Calculated properties

When Ru2WZn [Fm-3m] is calculated with HSEsol, the DOS within ~0.2 eV of EF is 0.066 states/eV per atom, the modulus of rigidity (Hill average) is 148.1 GPa, the isotropic Young's modulus in the Voigt–Reuss–Hill (VRH) scheme is 382.8 GPa, the C11 is 479.4 GPa, the C12 is 222.2 GPa and the C44 is 162.7 GPa.
When Sb4Y2Zn [P-4m2] is calculated with WC, the DOS within ~0.2 eV of EF is 0.342 states/eV per atom.
When CMn2Si2Zr2 [I4/mmm] is calculated with DFT (LDA), the DOS within ~0.2 eV of EF is 0.737 states/eV per atom, the spin polarization around the Fermi energy is -21.51 % and the largest local spin magnetic moment μ_spin is 0.657 μ_B.
When MnZr3O [Cmcm] is calculated with r2SCAN+rVV10, the DOS within ~0.2 eV of EF is 0.547 states/eV per atom.
We ran DFT-PBEsol on Ta7Nb [Pmmm] and found that its DOS within ~0.2 eV of EF is 1.363 states/eV per atom.
We ran OFR2 on TlY3 [Pm-3m] (-0.75% biaxial strain in the (111) plane) and found that its DOS within ~0.2 eV of EF is 1.476 states/eV per atom, its Fermi-surface average of vF is 2.261 10⁵ m/s, its E_strained − E_unstrained is 1.099 meV per atom and its mean in-plane stress σ∥ (positive = tensile) is -0.787 GPa.
We ran DFT-r2SCAN on CPtSiSn [Pmm2] and found that its DOS within ~0.2 eV of EF is 0.291 states/eV per atom.
When BaPb2Rh3 [P6/mmm] (on the lattice of BaRh3Sn2) is calculated with DFT-PBEsol, the DOS within ~0.2 eV of EF is 0.366 states/eV per atom.
We ran DFT-r2SCAN on Co2La2Pb [R-3m] (on the lattice of La2Co2Ge) and found that its DOS within ~0.2 eV of EF is 0.868 states/eV per atom.
When Mn4Ni3Pd2Pt [P4mm] is calculated with DFT-HSE06 (remark: doubtful: it relaxed to a cell whose proportions differ from the given one's by over 8%), the DOS within ~0.2 eV of EF is 0.234 states/eV per atom, the spin polarization around the Fermi energy is 1.77 % and the largest local spin magnetic moment μ_spin is 4.254 μ_B.
We ran WC on FeB-type TiSi [Pnma] (+6.75% shear strain between [001] and [010]) and found that its DOS within ~0.2 eV of EF is 0.324 states/eV per atom.
We ran AM05 on MnCo2Ga3 [P4/mmm] (on the lattice of MnCo2Al3) and found that its DOS within ~0.2 eV of EF is 0.571 states/eV per atom, its spin polarization around the Fermi energy is -6.08 % and its largest local spin magnetic moment μ_spin is 2.119 μ_B.
When Co2B [I4/mcm] is calculated with DFT-r2SCAN, the DOS within ~0.2 eV of EF is 0.477 states/eV per atom, the spin polarization around the Fermi energy is -51.34 % and the largest local spin magnetic moment μ_spin is 1.437 μ_B. Experimentally, Co2B (I4/mcm) has an ordered moment of 0.8 μB (tetragonal CuAl2-type, for Co).
We ran DFT (LDA) on Ag4AuHf [F-43m] and found that its DOS within ~0.2 eV of EF is 0.579 states/eV per atom.
When NbS4Se2Sn2 [C2/m] is calculated with HSEsol, the DOS within ~0.2 eV of EF is 0.168 states/eV per atom.
When MnTa5 [Cmmm] (-3% biaxial strain in the (001) plane) is calculated with optB88-vdW, the DOS within ~0.2 eV of EF is 0.984 states/eV per atom.
When Cu8Ga [I4/mmm] is calculated with DFT-HSE06, the DOS within ~0.2 eV of EF is 0.241 states/eV per atom.
When WSn2S6 [C2/m] (+2% uniaxial strain along [010], other dimensions held) is calculated with DFT (LDA), the DOS within ~0.2 eV of EF is 0.475 states/eV per atom.
When Pd5SiTa [P4/mmm] is calculated with DFT-r2SCAN, the DOS within ~0.2 eV of EF is 0.685 states/eV per atom, the modulus of rigidity (Hill average) is 55.50 GPa, the isotropic Young's modulus in the Voigt–Reuss–Hill (VRH) scheme is 152.6 GPa, the C11 is 254.9 GPa, the C12 is 195.4 GPa and the C13 is 158.8 GPa.
We ran TM on NbSn2S5Se [P3m1] (-1.5% uniaxial strain along [11-20]) and found that its DOS within ~0.2 eV of EF is 0.265 states/eV per atom.
When SiPd2 [I4/mmm] (+3.38% shear strain between [100] and [001]) is calculated with SCAN+rVV10, the DOS within ~0.2 eV of EF is 0.326 states/eV per atom, the E_strained − E_unstrained is 3.635 meV per atom and the shear stress σs is 2.491 GPa.
When Al5Ni2Ru3 [P2/m] (+1.5% biaxial strain in the (001) plane, other dimensions held) is calculated with DFT-PBEsol, the DOS within ~0.2 eV of EF is 0.250 states/eV per atom, the E_strained − E_unstrained is 7.766 meV per atom and the mean in-plane stress σ∥ (positive = tensile) is 6.508 GPa.
We ran DFT-r2SCAN on Ga2SeY2 [R-3m] (-3% biaxial strain in the (0001) plane) and found that its DOS within ~0.2 eV of EF is 0.204 states/eV per atom, its E_strained − E_unstrained is 24.90 meV per atom and its mean in-plane stress σ∥ (positive = tensile) is -6.120 GPa.
When AlRu5W2 [Amm2] (on the lattice of W2Ru5Co) is calculated with DFT-PBEsol, the DOS within ~0.2 eV of EF is 0.824 states/eV per atom, the modulus of rigidity (Hill average) is 113.8 GPa, the isotropic Young's modulus in the Voigt–Reuss–Hill (VRH) scheme is 308.6 GPa, the Poisson's ratio (Hill) is 0.355, the longitudinal wave velocity of the polycrystalline aggregate is 6.051 km s⁻¹ and the S-wave velocity of the polycrystalline material is 2.865 km s⁻¹.